First-principles data

(001) Ni4CaSi6 surface in I-42m, t_film = 8.4 Å by HSE → calculated band gap 0.0 eV
PdNaKSe2 in Cmc2_1 by HSE → calculated band gap 1.9 eV
(110) In2Pt2Sr surface in C2/m, t_film = 12.1 Å by r²SCAN → calculated band gap 0.0 eV
Ir4ZrHf3Ca2 in C222 by HSE → calculated band gap 0.0 eV
(110) CuPt2W surface in P4/mmm, t_film = 5.9 Å by r²SCAN → calculated band gap 0.0 eV
(11-20) Cu2NiSr surface in R-3m, t_film = 4.1 Å by TM → calculated band gap 0.0 eV
(010) Ni3Pd2GeSi3 surface in Amm2, t_film = 5.4 Å by HSE → calculated band gap 0.0 eV
Al3CuIn2MgGe2 in Amm2 by HSE12s → calculated band gap 0.0 eV
(110) Y3Te2Se surface in I4/mmm, t_film = 11.8 Å by r2SCAN+SOC → calculated band gap 0.0 eV
zinc tin trioxide (ZnSnO3) in Pnma by HSE → calculated band gap 3.1 eV [experiment: ZnSnO3 (phase not stated): band gap = 3.5 eV (1e+20 carriers per cm³)]
strontium yttrium tantalate (Sr2YTaO6) in P2_1/c, (010) surface plane, t_film = 11.7 Å by DFT-LDA → calculated band gap 3.5 eV [experiment: bulk Sr2YTaO6 (P21/c): optical gap = 4.7 eV (at room temperature, from the onset of optical absorption)]
Co2TiP2 in I4/mmm by GGA-PBEsol (remark: doubtful: it relaxed to a cell whose proportions differ from the given one's by over 8%) → calculated band gap 0.0 eV
Cs2TeCl4Br2 in I4/mmm by r²SCAN → calculated band gap 2.5 eV
GaInZn2Sr in I4mm by r²SCAN → calculated band gap 0.0 eV
Pb3SnS4 in C2/m, (010) surface, 4.1 Å film by HSE03 → calculated band gap 2.0 eV
(110) NbTiZr2N4 surface in P4mm, t_film = 6.7 Å by HSE → calculated band gap 0.0 eV
InAgPtSc, (110) thin film, ≈12-Å-thick layer by HSE → calculated band gap 0.0 eV
(010) BaCF surface in C2/m, t_film = 6.5 Å by r2SCAN+rVV10 → calculated band gap 3.3 eV
MnYGe, (001) thin film, approximately 14 Å thick, indexed in the unit cell of the ordered structure by HSE → calculated band gap 0.0 eV
ordered Ba0.8Ca0.2Te, (11-20) thin film, approx. thickness: 10 Å, orientation: {110} (parent cubic basis) by r²SCAN → calculated band gap 1.9 eV
BSe in P-3m1 by rVV10 → calculated band gap 1.8 eV
VK2Cl3F in Immm by HSE (remark: not the ground state) → calculated band gap 3.2 eV
AlTaB in Cmcm by v2-sregTM → calculated band gap 0.0 eV
Ga6Co5Fe in Immm by HISS → calculated band gap 0.0 eV